tetragonal CsRbCu2F6 [I422] by r2SCAN meta-GGA => volume 15.3 A^3/atom
vacancy-ordered double perovskite Rb2SnCl6 [Fm-3m] by r2SCAN+D3(BJ)-ATM => volume 28.4 A^3/atom [measured: volume 28.94 Å³/atom (diffraction)]
Cs2Te3 [Cmc21] by r2SCAN meta-GGA => volume 47.1 A^3/atom
NbV5 [P-3m1] by PET-OMat-S (machine-learned potential) => volume 14.3 A^3/atom
tetragonal CrFe5Al4 [P4/mmm] by DFT (PBEsol) => volume 11.3 A^3/atom
monoclinic LiSnBr3 [P2_1/m] by HSE06 hybrid DFT => volume 33.5 A^3/atom
hexagonal Y3RhAgPdGa3 [P-6] by MACE-MPA-0 (machine-learned potential) => volume 20.5 A^3/atom
tetragonal Ga2GeTe [I-42d] by PET-OMat-S+D3(BJ) (machine-learned potential) => volume 26.7 A^3/atom
hexagonal Ba2CuZn [P6_3/mmc] by WC => volume 34.3 A^3/atom
tetragonal CsBrF [I4/mmm] by HSE06 hybrid DFT => volume 31.7 A^3/atom
cubic CaWF6 [Fm-3m] by r2SCAN meta-GGA => volume 18.8 A^3/atom
hexagonal Zr2Zn2GaAl [P-6m2] by r2SCAN meta-GGA => volume 17.2 A^3/atom
tetragonal MnCo4Al5 [P4/mmm] by MACE-MPA-0 (machine-learned potential) => volume 11.9 A^3/atom
LaPdSn [Pnma] by DFT (PBEsol) => volume 23.6 A^3/atom
cubic SrCaSi [F-43m] by r2SCAN meta-GGA => volume 33.9 A^3/atom [measured: SrCaSi (Pnma): volume 30.63 Å³/atom (diffraction)]
orthorhombic Rb2PtTe2 [Immm] by r2SCAN+SOC => volume 35.4 A^3/atom